Crystal & Symmetry & experiment & Functional & Result \\
\hline
NaNbS2 & P63/mmc & - & r²SCAN & mass density 4.18 g/cc; decomposition energy ΔE_d (compound minus competing phases) -70 meV per atom; atomization energy per atom 4.79 eV/atom \\
Be₂SrF₆ & P2 & - & r2SCAN0 & computed min. direct gap 11.30 eV; mass density 3.27 g/cc; decomposition energy ΔE_d (compound minus competing phases) 61 meV per atom \\
Pd₄BaGe₄ & I4/m & - & r²SCAN & net magnetization 0.00 μ_B/atom \\
NaMnTe2 & Fd-3m & - & r²SCAN & net magnetization 1.00 μ_B/atom \\
SnK₃RbO₃ & P1 & - & r²SCAN & mean atomic volume 26.0 Å3/atom \\
Pd₃FeHg₂Se₆ & P3̄m1 & - & r²SCAN & largest atomic magnetic moment 3.52 Bohr magnetons; magnetization 0.00 T; magnitude of the spin polarization at the Fermi level 0.0 %; energy of the lowest non-ferromagnetic order relative to the ferromagnetic state -78.8 meV per magnetic atom \\
delta3-MoN & - & volume 10.01 Å³/atom (diffraction) & PBE & mean atomic volume 10.1 Å3/atom \\
Hf₅Lu₂O₁₃ & P1 & - & r2SCANh & net magnetization 0.00 μ_B/atom \\
ScKCs₂F₆ & Fm3̄m & - & r²SCAN & computed band gap 7.90 eV \\
PtMgSi & Pnma & - & r²SCAN & mean atomic volume 16.0 Å3/atom \\
MnV(BO3)2 & R-3 & - & PBE & largest atomic magnetic moment 3.88 Bohr magnetons; magnetization 0.75 T; magnitude of the spin polarization at the Fermi level 100 %; energy of the lowest non-ferromagnetic order relative to the ferromagnetic state 27 meV per magnetic atom \\
AlCuPt₂ & P4/mmm & - & r²SCAN & mass density 14.51 g/cc; decomposition energy ΔE_d (compound minus competing phases) 11 meV per atom; atomization energy per atom 5.46 eV/atom; density of states at the Fermi level 0.18 per eV per atom \\
MnKBr₂Cl₂ & R3̄ & - & PBE & net magnetization 0.67 μ_B/atom \\
IrLiTe₂ & P3̄m1 & - & r²SCAN & mass density 8.55 g/cc; atomization energy per atom 3.91 eV/atom \\
β-Al₃Y & R3̄m & - & r²SCAN & mean atomic volume 19.4 Å3/atom \\
FeGd₂La & Pnma & - & PBE & computed band gap 0.00 eV \\